DFT results

MACE-MPA-0 (machine-learned potential) gives potassium lithium platinum oxide (K2Li2PtO4) (C2/m, monoclinic) (ε_[001] = -0.5%, uniaxial) a V/N of 13 Å^3/atom.

PBE0 predicts that hexagonal BaBr2 (P-62m, hexagonal) (ε_[1-100] = -3%, uniaxial) has a computed Eg (direct) of 5.734 eV.

optB88-vdW gives ZrNbWPd intermetallic (Immm, orthorhombic) a DOS near EF (about ±0.2 eV) of 0.778 states/eV per atom.

GGA-PBEsol predicts that As3O4I (P4/mmm, tetragonal) has a DOS near EF (about ±0.2 eV) of 0.040 states/eV per atom.

MACE-MPA-0 (machine-learned potential) predicts that strontium calcium selenide (Sr2CaSe3) (P-3m1, trigonal) has a single-crystal elastic constant C44 of 34.23 GPa, a Voigt-Reuss-Hill Poisson ratio ν_VRH of 0.231, an isotropic aggregate VP of 4.461 km/s, a transverse sound velocity vt of the polycrystalline aggregate of 2.640 km/s and a Debye characteristic temperature from elastic data of 281.2 K.

MACE-MPA-0 (machine-learned potential) gives W2Al (I4/mmm) a V/N of 15 Å^3/atom.

GGA-PBEsol predicts that calcium mercury bromide (CaHgBr2) (R-3m, rhombohedral) has a lowest zone-centre optic mode frequency (negative when imaginary) of 14.81 cm⁻¹, an average high-frequency dielectric constant of 3.599, a polarization-averaged long-wavelength refractive index of 1.897 and a birefringence n∥ − n⊥ relative to the optic axis of -0.056.

r²SCAN gives barium gold phosphide (Ba2AuP) (Fm-3m, cubic) (under biaxial strain of +1.5% in the (111) plane, other dimensions fixed) a computed band-gap energy of 0.9 eV.

rev-vdW-DF2 gives Mg3NbIr4 intermetallic (P4/mmm, tetragonal) (remark: doubtful: it includes the strain energy of another functional's geometry) a formation energy per atom of -0.4 eV per atom.

r²SCAN+D3(BJ) gives SbScSeSTe (Cm) a V/N of 27 Å^3/atom.

LAK predicts that BeCd2SSe2 (P3m1, trigonal) has a CBM effective mass of 0.19 m_e.

rMGGAC gives MgAs2O6 (P-31m, trigonal) a CBM effective mass of 0.39 m_e.

LDA gives beryllium zinc cadmium selenide (Be2ZnCdSe4) (Pm, monoclinic) a computed Eg (direct) of 1.583 eV.

r²SCAN+D3(BJ) gives HgP2 (P63/mmc) (at 2 GPa) a lowest zone-centre optic mode frequency (negative when imaginary) of 17.36 cm⁻¹.

GGA-PBEsol predicts that tin lead silicide (Sn2Pb3Si3) (Cmm2, orthorhombic) (under biaxial strain of +1% in the (001) plane) has a V/N of 31 Å^3/atom.

HSE03 predicts that trigonal BaSi2 (P-3m1) has a V/N of 25 Å^3/atom. Measurements on BaSi2 (P-3m1) find a volume of 25.20 Å³/atom (diffraction).

r²SCAN predicts that Y2InAlS6 (R3) has a lowest zone-centre optic mode frequency (negative when imaginary) of 80.00 cm⁻¹, an average high-frequency dielectric constant of 6.568, a polarization-averaged long-wavelength refractive index of 2.563 and a birefringence n∥ − n⊥ relative to the optic axis of -0.005.

TPSSh predicts that magnesium bismuth hafnium oxide (MgBi2HfO6) (R3, rhombohedral) has a computed band-gap energy of 3.9 eV.

ωB97X gives SbN9 (R-3, rhombohedral) (at a pressure of 6 GPa) a computed band-gap energy of 7.3 eV.

HSE predicts that ordered Si0.25Ge0.75O2 (P-4, tetragonal) (under biaxial strain of +2.4% in the (001) plane, other dimensions fixed) has a computed band-gap energy of 6.1 eV.

HSE gives radium lanthanum ruthenium oxide (Ra2LaRuO6) (Fm-3m, cubic) (remark: not the ground state) a lowest zone-centre optic mode frequency (negative when imaginary) of 56.40 cm⁻¹.

r²SCAN predicts that Mg2SrPAs (Cm, monoclinic) has an ε(0) of 13.

r²SCAN predicts that lanthanum cobalt nickel phosphide (LaCoNiP2) (I-4m2, tetragonal) (under biaxial strain of -1% in the (001) plane) has a DOS near EF (about ±0.2 eV) of 0.432 states/eV per atom, a spin polarization near the Fermi level of 15.96 %, a maximum local spin moment of 1.149 μ_B, a strain energy per atom of 1.683 meV per atom and an average in-plane stress (tensile positive) of -1.771 GPa.

HSE predicts that Ti2WAl5 intermetallic (Pmm2, orthorhombic) has a formation energy per atom of -0.3 eV per atom.

r²SCAN gives Hf2GePtS8 (C2/m) (on the lattice of Hf2SnPtS8) a computed band-gap energy of 0.6 eV.

PET-OMat-S (machine-learned potential) predicts that hafnium tantalum tungsten carbide (Hf2TaWC4) (I4/mmm, tetragonal) has a G_VRH of 196.4 GPa, a Young's modulus (Voigt–Reuss–Hill average) of 478.2 GPa, a single-crystal elastic constant C11 of 591.3 GPa, a single-crystal elastic constant C12 of 128.2 GPa, a single-crystal elastic constant C13 of 121.8 GPa and a single-crystal elastic constant C33 of 613.8 GPa.

LDA gives yttrium silver selenide (YAgSe2) (P-421m, tetragonal) a CBM effective mass of 0.34 m_e.

r²SCAN predicts that W2GeSi (Fm-3m) has a formation energy per atom of 0.4 eV per atom.

GGA-PBEsol predicts that cesium potassium magnesium selenide (CsKMgSe2) (I-4m2, tetragonal) has a CBM effective mass of 0.23 m_e.

vdW-DF3-opt1 predicts that barium tin oxide (Ba2Sn3O8) (C2/m, monoclinic) has a computed Eg (direct) of 2.653 eV.

PBEsol+D3(BJ) predicts that CsCdSb (P63/mmc) has a formation energy per atom of -0.3 eV per atom.

LDA gives Mo3TiS2Se6 (P3m1, trigonal) (under biaxial strain of -1.5% in the (0001) plane) a DOS near EF (about ±0.4 eV) of 0.172 states/eV per atom.